DFT results

[r2SCAN+rVV10] F6Hg2Ta (space group Cmmm, No. 65): mean atomic volume = 16.4 Å3/atom
[r²SCAN] NiPt2V (space group I4/mmm, No. 139): mean atomic volume = 13.5 Å3/atom
[r²SCAN] La3Zn2 (space group P4/mmm, No. 123): mean atomic volume = 28.6 Å3/atom
[r²SCAN] Li5O4Tl (space group P42/nmc, No. 137): mean atomic volume = 10.2 Å3/atom; vs experimental value: volume 10.34 Å³/atom (diffraction)
[r2SCAN+rVV10] CaSe4Y2 (space group Imma, No. 74): mean atomic volume = 27.9 Å3/atom
[r2SCAN+rVV10] C3H5N7O5 (space group P21): mean atomic volume = 9.4 Å3/atom; vs experimental value: volume 9.74 Å³/atom (90 K, diffraction)
[r²SCAN] GdCdTiSbO7 (space group Imma): mean atomic volume = 12.2 Å3/atom
[r²SCAN] AuSb2U (space group P4/nmm, No. 129): mean atomic volume = 24.7 Å3/atom
[r2SCAN+rVV10] Cs2LaPrSe4 (space group P2/m, No. 10): mean atomic volume = 35.2 Å3/atom
[r²SCAN] AuSn3Y3 (space group C2/m, No. 12): mean atomic volume = 25.7 Å3/atom
[r²SCAN] MgAgZn2 (space group P4mm): mean atomic volume = 16.2 Å3/atom
[r²SCAN] CaF6HgNa2 (space group R3, No. 146): mean atomic volume = 14.7 Å3/atom